## AlGaAs2 (No. 119), substitutional Si impurity at the Al site, site fraction 1/8
PBE results
lattice constant a: 8.165 angstrom
length of lattice vector c: 11.46 angstrom
⟨d⟩ from the doped site to its 4 NNs: 2.444 angstrom
per-atom volume change ΔV/V0: 0.350 %

## W3MoS5Se3 (Pm)
rev-vdW-DF2 results
lattice constant a: 5.566 angstrom
b-axis length: 3.219 angstrom
length of lattice vector c: 12.74 angstrom
volumetric mass density: 7.598 g/cm³
average nearest-neighbor distance: 2.445 angstrom
conventional unit cell angle β: 90.46 °

## Ba2BiTaO6 (No. 87)
PBE results
lattice constant a: 6.081 angstrom
length of lattice vector c: 8.741 angstrom

## NaHF2 (No. 140)
r2SCAN results
lattice constant a: 5.130 angstrom
length of lattice vector c: 5.705 angstrom

## GeSi7 (No. 156), substitutional Sb impurity at the Ge site, site fraction 1/4
r2SCAN results
lattice constant a: 3.882 angstrom
length of lattice vector c: 12.66 angstrom
⟨d⟩ from the doped site to its 4 NNs: 2.558 angstrom
per-atom volume change ΔV/V0: 1.329 %

## Cs2PtC2 (No. 164)
r2SCAN results
lattice constant a: 5.689 angstrom
length of lattice vector c: 5.230 angstrom
observed: a = 5.63, c = 5.229 Å (diffraction)

## baddeleyite TiO2
PBE results
lattice constant a: 4.854 angstrom
b-axis length: 4.909 angstrom
length of lattice vector c: 5.099 angstrom
conventional unit cell angle β: 100.2 °

## RbCd4As3 (No. 166), substitutional C impurity at the As site (4-fold site), 8.33% C doping
PBEsol results
lattice constant a: 4.388 angstrom
length of lattice vector c: 37.20 angstrom
⟨d⟩ from the doped site to its 4 NNs: 2.222 angstrom
per-atom volume change ΔV/V0: -2.250 %

## tetragonal perovskite SrSnO3
r2SCAN results
lattice constant a: 5.685 angstrom
length of lattice vector c: 8.241 angstrom
volumetric mass density: 6.342 g/cm³
average nearest-neighbor distance: 2.165 angstrom
average distance from Sn to its 6 nearest neighbors: 2.056 angstrom
observed: SrSnO3 (perovskite, Pnma): density = 6.434 g/cm³ (from unit-cell volume)

## Ge2SiC (No. 156)
PBEsol results
lattice constant a: 3.533 angstrom
length of lattice vector c: 5.984 angstrom

## Ge4S2SeTe (No. 6)
r²SCAN+rVV10 results
lattice constant a: 4.548 angstrom
b-axis length: 3.800 angstrom
length of lattice vector c: 10.96 angstrom
conventional unit cell angle β: 90.17 °

## Ti4CN3 (No. 65)
PBE results
lattice constant a: 6.041 angstrom
b-axis length: 8.539 angstrom
length of lattice vector c: 3.014 angstrom

## Ti2AlC MAX phase (No. 194)
PBE results
lattice constant a: 3.067 angstrom
length of lattice vector c: 13.74 angstrom
volumetric mass density: 3.998 g/cm³
average nearest-neighbor distance: 2.305 angstrom
separation of the closest pair of atoms: 2.109 angstrom
observed: a = 3.04, c = 13.6 Å (powder, XRD), density = 4.1 g/cm³ (211 MAX phase)

## Pt4SeS7 (P3m1)
PBE+D3(BJ) results
lattice constant a: 7.202 angstrom
length of lattice vector c: 4.712 angstrom
volumetric mass density: 8.502 g/cm³
average nearest-neighbor distance: 2.401 angstrom
avg. interlayer spacing: 4.712 angstrom

## In2Ga3Sb5 (No. 44), substitutional Ge impurity at the Sb site (next to 4 Ga), 10% Ge doping
r2SCAN results
lattice constant a: 4.400 angstrom
b-axis length: 22.18 angstrom
length of lattice vector c: 6.255 angstrom
⟨d⟩ from the doped site to its 4 NNs: 2.483 angstrom
per-atom volume change ΔV/V0: -2.509 %

## elpasolite Rb2NaScF6
PBEsol results
lattice constant a: 8.587 angstrom
volumetric mass density: 3.702 g/cm³
average nearest-neighbor distance: 2.244 angstrom
average distance from Rb to its 12 nearest neighbors: 3.039 angstrom
observed: a = 8.61 Å (powder X-ray diffraction)